First-principles data

Calculations on C18H8N4O2 [C2/m, No. 12] (under 1 GPa) with HSE06+D3(BJ) yield a volume per atom of 9 A^3/atom. As measured, C18H8N4O2 (C2/m) at ambient pressure has a volume of 10.04 Å³/atom (296 K, diffraction). Calculations on body-centered cubic platinum with r2SCAN yield a volume per atom of 15 A^3/atom. In the lab, Pt (Fm-3m) shows a volume of 15.09 Å³/atom (diffraction). Calculations on niobium [Im-3m, No. 229] (+1.6% biaxial strain parallel to (110)) with ADP (force field) yield a volume per atom of 18 A^3/atom. Measurements on unstrained Nb (Im-3m) find a volume of 18.07 Å³/atom (diffraction). Calculations on Ca8Ni3Pt [Pm, No. 6] (uniaxial strain ∥ [001]: -0.8%) with r2SCAN yield a volume per atom of 29 A^3/atom. With SCAN+rVV10, we obtain for S5Se2TeZr4 [Cm, No. 8] a volume per atom of 25 A^3/atom. Calculations on Ge3Sn [R3m, No. 160] with PBEsol yield a volume per atom of 26 A^3/atom. With r2SCAN, we obtain for BeS5Zn4 [R3m, No. 160] a volume per atom of 19 A^3/atom. With rev-vdW-DF2, we obtain for GeS4Sb2 [R3m, No. 160] (-0.8% biaxial strain parallel to (0001)) a volume per atom of 23 A^3/atom. With PBEsol, we obtain for As4Ga3In5P4 [R3m, No. 160] a volume per atom of 25 A^3/atom. With r2SCAN, we obtain for CaLaMg [I4mm, No. 107] a volume per atom of 35 A^3/atom. With MS-PBEl, we obtain for Cu4LiY [F-43m, No. 216] a volume per atom of 15 A^3/atom. Calculations on NaO4Ti2 [Fd-3m, No. 227] with PBEsol yield a volume per atom of 11 A^3/atom. As measured, NaO4Ti2 (Pnma) has a volume of 10.51 Å³/atom (diffraction). With r2SCAN+D3(BJ), we obtain for C4H8I4Sn [P-421c, No. 114] a volume per atom of 19 A^3/atom. As measured, it has a volume of 19.25 Å³/atom (298 K, diffraction). Calculations on CoNi5Pd2 [Cmmm, No. 65] with PBEsol yield a volume per atom of 12 A^3/atom. With SOGGA11, we obtain for Ir2Mo3 [P4/mmm, No. 123] a volume per atom of 15 A^3/atom. Calculations on carbon dioxide [C2/m, No. 12] with SevenNet-0 (machine-learned potential) yield a volume per atom of 11 A^3/atom. In the lab, CO2 (Pa-3) shows a volume of 14.82 Å³/atom (150 K, diffraction). With PET-MAD-S 1.6 (machine-learned potential), we obtain for La2Pd9Sr [R-3m, No. 166] a volume per atom of 19 A^3/atom. With GFN1-xTB (tight binding), we obtain for O5Ti4 [I4/m, No. 87] (uniaxial strain ∥ [001]: +1%) a volume per atom of 10 A^3/atom. With PET-OMat-S (machine-learned potential), we obtain for AlBeIrTi [F-43m, No. 216] a volume per atom of 14 A^3/atom. With PBEsol, we obtain for Au3Mn [Pm-3m, No. 221] (remark: not the ground state) a volume per atom of 16 A^3/atom. With rev-vdW-DF2, we obtain for carbon diselenide [P42/mnm, No. 136] (under 3 GPa) a volume per atom of 24 A^3/atom. Calculations on Co3Ru2Si10 [R-3m, No. 166] with PBEsol yield a volume per atom of 13 A^3/atom. With PBEsol, we obtain for NbNi2 [I4/mmm] a volume per atom of 13 A^3/atom. Calculations on Au6InPd [I4/mmm, No. 139] with HISS+SOC yield a volume per atom of 17 A^3/atom. Calculations on VRh [P4/mmm] with SCAN+rVV10 yield a volume per atom of 13 A^3/atom. In the lab, it shows a volume of 13.58 Å³/atom (diffraction). With PET-OMAD-S (machine-learned potential), we obtain for AgV3 [Pm-3m, No. 221] a volume per atom of 14 A^3/atom. With r2SCAN, we obtain for MoRu5Si4 [P4/mmm] a volume per atom of 13 A^3/atom. With BEEF-vdW, we obtain for As2BaCo6 [P4/mmm, No. 123] (remark: doubtful) a volume per atom of 16 A^3/atom. Calculations on Mo3Ru3Ga2 [R3m] (+1% biaxial strain in the (0001) plane) with PET-MAD-S 1.6 (machine-learned potential) yield a volume per atom of 15 A^3/atom. With HSE06, we obtain for C2Mg2NbZr3 [P3m1, No. 156] a volume per atom of 18 A^3/atom. Calculations on Cd2Mg2S5Zn [R3m, No. 160] with MACE-MPA-0 (machine-learned potential) yield a volume per atom of 19 A^3/atom. Calculations on Mn8VW3 [P3m1, No. 156] with PBEsol yield a volume per atom of 12 A^3/atom.